Computed values

Calculations on the point defect Pb<sub>Pd</sub> in Ge1 Pd1 Ti1 in #189 (substitution level 1/9) with DFT-r2SCAN yield a unit-cell parameter a of 6.706 angstrom, a length of lattice vector c of 3.724 angstrom, a mean dopant-site bond length (CN = 4) of 2.821 angstrom and a change in cell volume per atom of 2.859 %.

With DFT-r2SCAN, we obtain for the neutral point defect V<sub>Te</sub> (site 2 of 8) in Mo1 Te8 Ti1 W2 in #156 (36 atoms/cell) a DOS within ~0.4 eV of E<sub>F</sub> of 0.334 states/eV per atom.

With DFT-PBEsol, we obtain for InGa4As3Sb2 in R3m a cell volume per atom of 26.1 Å3/atom.

Calculations on Co3 Pt1 Rh1(11-20) surface in #160 (6.5 Å thin film) with DFT-PBEsol yield a magnetic moment per atom of 1.26 Bohr magnetons per atom.

With DFT-PBEsol, we obtain for the point defect Ga<sub>Sn</sub> in Ca2 O4 Sn1 in #74 (substitution level 1/4) an energy of substitution of 2.09 eV.

Calculations on a nanosheet of Mo1 S2 Se2 W1 in #12 (layer count 2) with HSE06+D3 yield a mean nearest-neighbor separation of 2.428 angstrom, a distance between the outermost atomic planes of 9.915 angstrom and a mean spacing of neighbouring layers of 6.757 angstrom.

With DFT-r2SCAN, we obtain for the (10-11) surface of Mn3Sn2 in R-3m (8.9 Å film) (remark: not the ground state) a DOS within ~0.2 eV of E<sub>F</sub> of 0.644 states/eV per atom, a spin polarization ratio near the Fermi energy of -41.34 % and a largest local spin magnetic moment μ<sub>spin</sub> of 4.190 μ_B.

In experiments on Bi2Se3 (Pnma), the volume is 28.11 Å³/atom (diffraction). Calculations on guanajuatite (Bi<sub>2</sub>Se<sub>3</sub>) with DFT-PBEsol yield a cell volume per atom of 27.4 Å3/atom.

Calculations on Cu1 Ga1 Zn3(010) surface in #63 (5.7 Å thin film) with HISS yield a computed energy band gap of 0.00 eV.

Calculations on N1 Ni6 Zn2(111) surface in #225 (4.2 Å thin film) with DFT-r2SCAN yield a computed energy band gap of 0.00 eV.

With rVV10, we obtain for a neutral Te-on-Sb antisite (next to 2 Se and 4 Te) in a sheet of Sb2SeTe2 (20-atom cell, from the pure elements) (remark: doubtful: it includes the strain energy of another functional's geometry) an E<sub>f</sub> of 1.10 eV.

With MS1, we obtain for Mg2 Se3 Te1 Zn2(010) surface in #8 (10.4 Å thin film) (remark: doubtful: it includes the strain energy of another functional's geometry) a surface formation energy of 0.39 J m-2.

Calculations on Au1 Nb5 Pd4(110) surface in #123 (5.9 Å thin film) with DFT (LDA) yield a DOS within ~0.2 eV of E<sub>F</sub> of 0.812 states/eV per atom.

Calculations on a nanosheet of Cl3 Ti1 in #15 (layer count 2) with HSE12s (remark: doubtful: this k-mesh is coarse for a metal) yield a valence band maximum below the vacuum level of 7.57 eV.

With DFT-HSE06, we obtain for Mo1 Nb6(100) surface in #12 (15.3 Å thin film) a DOS within ~0.2 eV of E<sub>F</sub> of 0.947 states/eV per atom.

With DFT-PBEsol, we obtain for Al substituting for B (9-fold site) in Ba2Pd5B4 in C2/m (1 in 12) a DOS within ~0.4 eV of E<sub>F</sub> of 0.327 states/eV per atom.

Calculations on Mg1 Pb2 S2 Se1(11-20) surface in #156 (8.1 Å thin film) with EV93 yield a valence band maximum below the vacuum level of 4.68 eV.

With DSH, we obtain for Al1 H1 Rb1 Sb1 in #160 a computed widest DOS gap near the Fermi level E<sub>F</sub> of 2.866 eV and a computed energy separation between the highest filled and lowest empty states of 2.866 eV.

Calculations on the point defect In<sub>Al</sub> (site 1 of 3) in Al8 Co1 Hf2 in #65 (substitution level 1/24) with DFT-HSE06 yield a DOS within ~0.4 eV of E<sub>F</sub> of 0.290 states/eV per atom.

With DFT-PBEsol, we obtain for Ge3 Mn2 Pd1 Sc3 in #38 (remark: not the ground state) a computed energy band gap of 0.00 eV.

With GAM, we obtain for the point defect Sn<sub>Ge</sub> in ordered Ge<sub>0.5</sub>Si<sub>0.5</sub>O<sub>2</sub> in #82 (substitution level 1/5) a computed widest DOS gap near the Fermi level E<sub>F</sub> of 4.257 eV and a computed energy separation between the highest filled and lowest empty states of 4.257 eV.

With r2SCAN+SOC, we obtain for In1 La6 Zn1(100) surface in #139 (13.2 Å thin film) a computed energy band gap of 0.00 eV.

With PET-MAD-S 1.6 (machine-learned potential), we obtain for ordered ZnSe<sub>0.2</sub>Te<sub>0.8</sub> in #119 an E<sub>f</sub> of -0.64 eV atom⁻¹.

Calculations on Cr1 Mn1 Ru1 Sb1(110) surface in #216 (4.3 Å thin film) with DFT-r2SCAN (remark: doubtful: it includes the strain energy of another functional's geometry) yield a surface formation energy of 0.85 J m-2.